Computed values

## C6H6Cl2KNO3S (space group P21/c)
DFT-HSE06 results
calculated bandgap: 4.40 eV

## BaCd₂(PO₄)₂ (space group R-3, no. 148)
DFT-r2SCAN results
calculated bandgap: 3.33 eV

## Cm(CO₃)₂ (space group Cc, no. 9)
DFT-HSE06 results
calculated bandgap: 0.81 eV

## C₁₇H₁₅N₇O (space group P-1, no. 2)
r²SCAN+rVV10 results
calculated bandgap: 2.87 eV

## A-site-ordered perovskite LaCu₃Cr₄O₁₂
DFT-HSE06 results
calculated bandgap: 1.71 eV

## C₂H₆ClN₅ (space group P2₁2₁2₁, no. 19)
DFT-HSE06 results
calculated bandgap: 5.75 eV

## W3Cr13 (space group Amm2)
DFT-r2SCAN results
calculated bandgap: 0.00 eV

## lead magnesium niobate (space group Cm, no. 8)
DFT-HSE06 results
calculated bandgap: 3.37 eV
measured: Pb3MgNb2O9 (alloy, Pm-3m): band gap 3.41 eV (spectroscopic ellipsometry)

## Ag₂Cu₂Cl₅ (space group P2₁/m, no. 11)
DFT-HSE06 results
calculated bandgap: 1.30 eV

## V₂Ni₃Si (space group R-3m, no. 166)
DFT-r2SCAN results
calculated bandgap: 0.00 eV

## FeBPO4(OH)2 (space group P3221)
DFT-HSE06 results
calculated bandgap: 3.98 eV

## NiPd3Pt4 (space group C2/m)
DFT-HSE06 results
calculated bandgap: 0.00 eV

## La2Rh4GeP3 (space group P-4m2)
DFT-r2SCAN results
calculated bandgap: 0.00 eV

## Rb₂Sc₂US₆ (space group C2/m, no. 12)
DFT-HSE06 results
calculated bandgap: 2.63 eV

## Ba₃Zn₂In (space group P4/mmm, no. 123)
DFT-r2SCAN results
calculated bandgap: 0.00 eV

## Rb₃LaU₂S₆ (space group C2/m, no. 12)
DFT-HSE06 results
calculated bandgap: 0.63 eV

## CeCoH6 (space group R-3m)
DFT-r2SCAN results
calculated bandgap: 0.48 eV

## RbBiMgSe₃ (space group P2₁/m, no. 11)
r²SCAN+rVV10 results
calculated bandgap: 1.94 eV

## Ni₂TeSe (space group Amm2, no. 38)
DFT-HSE06 results
calculated bandgap: 0.00 eV

## Na₆Hf₂O₇ (space group P-1, no. 2)
DFT-HSE06 results
calculated bandgap: 4.50 eV

## CaAtF (space group P4/nmm, no. 129)
DFT-HSE06 results
calculated bandgap: 3.96 eV

## Hf6ZrIn (space group Amm2)
DFT-r2SCAN results
calculated bandgap: 0.00 eV

## K₂MgV₂O₇ (space group P4₂/mnm, no. 136)
DFT-HSE06 results
calculated bandgap: 5.32 eV

## C₈H₁₄N₂O₅ (space group Cc, no. 9)
DFT-HSE06 results
calculated bandgap: 5.80 eV